Simulation summary

When the (001) surface plane of AuAl (Pnma, #62) (9.4 Å thick) is calculated with DFT-PBEsol, the theoretical band gap Eg is 0.0 eV. In experiments on bulk AuAl (monoclinic B31, P21/m), the band gap is 0 eV (metallic, no gap).
When the (11-20) surface plane of CdNiO₂ (P3m1, #156) (6.5 Å thick) is calculated with DFT-PBE, the theoretical band gap Eg is 0.0 eV.
When the (100) surface plane of TiNiGeV (Pmn2₁, #31) (6.3 Å thick) is calculated with DFT-PBEsol, the theoretical band gap Eg is 0.0 eV.
We ran B3LYP on the (010) surface plane of La₂ScInO₆ (P2₁/c, #14) (11.7 Å thick) and found that its theoretical band gap Eg is 4.5 eV.
When the (100) surface plane of AgCuAl (Imm2, #44) (7.6 Å thick) is calculated with DFT-PBEsol, the theoretical band gap Eg is 0.0 eV.
When Pb₂SSe (P4mm, #99) is calculated with DFT-HSE06, the theoretical band gap Eg is 0.6 eV. In experiments on PbS0.5Se0.5 (alloy, Fm-3m), the band gap is 0.33 eV (300 K).
We ran r2SCAN+D3(BJ) on BiSbTe₃ (P2₁/m, #11) and found that its theoretical band gap Eg is 0.2 eV.
When a 2D sheet of Fe₂STe (P2₁/m, #11) (1-layer) is calculated with DFT (LDA), the theoretical band gap Eg is 0.0 eV.